First-principles data

According to LDA, Ga2NAs (space group R3m, No. 160) has an electronic DOS in a window of about ±0.2 eV centered on the Fermi energy of 0.125 states/eV per atom.
In experiments on TiCo2Al (Fm-3m), the ordered moment is 0.35 μB (for Co). At the HSE06 level, Heusler TiCo2Al (space group Fm-3m) (remark: doubtful) shows an electronic DOS in a window of about ±0.2 eV centered on the Fermi energy of 0.219 states/eV per atom, a degree of spin polarisation around E_F of 78.46 % and a largest single-site spin moment (m_max) of 1.166 μB.
According to r²SCAN, Ni3O4 (space group Cmmm, No. 65) (+3% equibiaxial strain in (001)) has an electronic DOS in a window of about ±0.2 eV centered on the Fermi energy of 0.713 states/eV per atom, an E(ε) − E(0) of 11.79 meV per atom and an average in-plane normal stress (+ tensile, − compressive) of 6.968 GPa.
At the LDA level, CoNi5 (space group P-62m, No. 189) shows an electronic DOS in a window of about ±0.2 eV centered on the Fermi energy of 1.518 states/eV per atom, a degree of spin polarisation around E_F of -79.39 % and a largest single-site spin moment (m_max) of 1.662 μB.